Computed values

C$_{18}$H$_{12}$P$_4$ [P$\bar{1}$], at 2 GPa by rVV10 => volume 10.9 Å³/atom
TiMoTaSe$_6$ [P3m1] by r2SCAN+rVV10 => density of states within about 0.2 eV of the Fermi level 0.446 states/eV per atom, shear modulus (Hill average) 29.50 GPa, Young's modulus (Hill average) 71.85 GPa, elastic constant C11 138.2 GPa, elastic constant C12 25.45 GPa, elastic constant C13 16.80 GPa
SO3 [P-421c] by HSE06+D3(BJ) => onset of strong absorption (10 per μm) 8.609 eV, reflectance at 589 nm 5.409 %, refractive index at 589 nm 1.606, extinction coefficient at 589 nm 0.000, refractive index at 193 nm 1.766, extinction coefficient at 193 nm 0.000
Au$_2$Cu$_3$ [I4/mmm] by EAM (force field) (remark: without LO-TO splitting) => top optical phonon 199 cm-1
Ti$_2$NbMo$_5$ [P4/mmm] by GGA-PBEsol => energy of formation -0.11 eV/atom
URhIn [P$\bar{6}$2m] by LDA+SOC => net moment 0.43 μB/atom
MgVH$_6$ [R$\bar{3}$m] by GGA-PBEsol => volume 6.6 Å³/atom
C$_4$H$_4$O$_2$ [P2$_1$] by HSE06+D3 => theoretical band gap 5.04 eV
Mo$_3$Ga$_2$ [P4/mbm], on the lattice of Mo3Al2 by r²SCAN => mean distance to the nearest neighbour 2.529 Å, mean distance from the Ga site to its 9 nearest neighbours 2.600 Å
Ta$_8$Co$_3$NiAl$_{12}$ [R$\bar{3}$m] by r²SCAN => volume 14.5 Å³/atom
Fe$_6$Cu$_3$PdNi$_2$ [P4/mmm] by HISS => net moment 1.69 μB/atom
TaNb$_3$As$_4$Se$_4$ [C2] by r2SCAN+SOC => theoretical band gap 0.00 eV
silver cyanide [R3m] by DFT-LDA (remark: doubtful: it relaxed to a cell whose proportions differ from the given one's by over 8%) => hole mass (harmonic mean over directions) 1.163 m_e
RuIn$_3$ [P4$_2$/mnm], -2.4% uniaxial strain along [100] by HSE (remark: doubtful: the k-points may have missed a band edge, or a crossing of bands) => theoretical band gap 0.54 eV
silver indium selenide [Ama2] by GGA-PBEsol => volume 27.4 Å³/atom; vs observed: AgInSe2 (I-42d): volume = 27.27 Å³/atom (diffraction)
Y3LuS4Te2 [P-1], P-1 order with 43% unlike pairs by PET-OMAD-S+D3(BJ) (machine-learned potential) => bulk modulus 47 GPa
SrLaGa8 [C2/m], +0.5% biaxial strain in the (001) plane by GGA-PBEsol => volume 20.6 Å³/atom
La$_8$Sb$_2$Te$_4$SeS [C2/m] by r²SCAN => energy of formation -1.89 eV/atom
Ru2USi2 [I4/mmm] by r²SCAN (remark: not the ground state; doubtful) => volume 16.6 Å³/atom; vs observed: volume = 16.37 Å³/atom (diffraction)
TiMnCoPt [Pmmm] by DFT-LDA => density of states within about 0.2 eV of the Fermi level 0.925 states/eV per atom, mean Fermi velocity 3.560 10⁵ m/s, spin polarisation near the Fermi level -23.58 %, largest spin moment on one atom 1.871 μB
La3Cu2Ge4 [C2/m], +1.2% uniaxial strain along [100] by GGA-PBEsol => density of states within about 0.2 eV of the Fermi level 0.439 states/eV per atom, energy relative to the unstrained cell 1.022 meV/atom, uniaxial stress, positive in tension 1.486 GPa
SrMg$_2$Ag$_4$ [I4/mmm], +3% uniaxial strain along [110] by DFT-LDA (remark: doubtful) => density of states within about 0.2 eV of the Fermi level 0.338 states/eV per atom
Sb4Te3 [R-3m] by r2SCAN+rVV10 => volume 32.2 Å³/atom
Co5Fe [Cmmm], on the lattice of Cu5Fe by r2SCAN+rVV10 => net moment 2.01 μB/atom